cubic VFe3 (No. 221)
functional: MACE-MPA-0 (machine-learned potential)
V/N: 11.1 Å^3/atom

cubic ScAuLiAl (No. 216)
functional: BLYP
V/N: 17.3 Å^3/atom

tetragonal V6Ga2C (No. 123)
functional: DFT (PBEsol)
V/N: 12.5 Å^3/atom

Ga2Zn2O5 (P-3m1)
functional: rev-vdW-DF2
V/N: 10.5 Å^3/atom

Ni2CrS4 (I-42m)
functional: r2SCAN+rVV10
V/N: 18.2 Å^3/atom

cubic LaRuZn4 (No. 216)
functional: r2SCAN meta-GGA
V/N: 16.7 Å^3/atom

trigonal Cu2GaAlO4 (No. 164)
functional: DFT (PBEsol)
V/N: 10.4 Å^3/atom

monoclinic ordered HfSe0.75S0.25 (No. 5)
functional: r2SCAN meta-GGA
V/N: 18.8 Å^3/atom

tetragonal NbRh2 (No. 139)
functional: HSE06 hybrid DFT
V/N: 14.9 Å^3/atom

tetragonal Ti5W4Ir (No. 123)
functional: r2SCAN meta-GGA
V/N: 15.6 Å^3/atom

orthorhombic Rh5CuAl6 (No. 65)
functional: SevenNet-l3i5 (machine-learned potential)
V/N: 13.6 Å^3/atom

In4AlAsSb4 (R3m), -0.5% biaxial strain in the (0001) plane
functional: DFT (PBEsol)
V/N: 32.0 Å^3/atom

orthorhombic URe2, +1% biaxial strain in the (001) plane
functional: r2SCAN meta-GGA
V/N: 18.0 Å^3/atom
experiment: unstrained URe2 (Cmcm): volume = 18.12 Å³/atom (diffraction)

orthorhombic Rh3CuZn4 (No. 63)
functional: DFT (PBEsol)
V/N: 13.0 Å^3/atom

cubic TiCo4Ni (No. 216)
functional: DFT (PBEsol)
V/N: 11.4 Å^3/atom

D022 TaPd3 (I4/mmm), at 10 GPa
functional: PET-OMAD-S (machine-learned potential)
V/N: 14.3 Å^3/atom
experiment: TaPd3 (I4/mmm) at ambient pressure: volume = 15.01 Å³/atom (diffraction)